First-principles data

Q: What does GGA-PBE give for a (001) film of NiSi (about 11 Å thick)?
A: The length of lattice vector a is 3.341 Å, the lattice constant b is 5.197 Å, the mean distance to the closest neighbouring atom is 2.285 Å and the height difference Δz between the highest and lowest atoms is 9.926 Å.

Q: What does PBE+rVV10L give for 3R-MoS<sub>2</sub>?
A: The volume per atom is 18.2 Å^3/atom.
Experimentally, it has a volume of 17.68 Å³/atom (diffraction).

Task: estimate the GGA-PBEsol result for the (100) surface of TaNb3N4 (Imm2) (5.9 Å film).
Answer: DOS near E<sub>F</sub> (about ±0.2 eV) 0.658 states/eV per atom

Q: What does GGA-PBE give for Ca<sub>3</sub>GeS (Pm-3m, no. 221)?
A: The volume per atom is 29.0 Å^3/atom.